Computed values

| Formula | Symmetry | Case | Method | Volume [Å³ per atom] | measured |
|---|---|---|---|---|---|
| fluorite-type NbH2 | Fm-3m | - | PET-OMAD-S (machine-learned potential) | 7.7 | volume = 7.92 Å³/atom (diffraction) |
| zinc-blende BAs | - | at 3 GPa | PET-OMat-S (machine-learned potential) | 13.7 | BAs (F-43m) at ambient pressure: volume = 13.63 Å³/atom (diffraction) |
| TaNbGe | P3m1 | - | rVV10 | 18.9 | - |
| CuAu-ordered GaAlN$_2$ | P$\bar{4}$m2 | +0.8% biaxial strain in the (001) plane | PET-OMat-S (machine-learned potential) | 11.3 | - |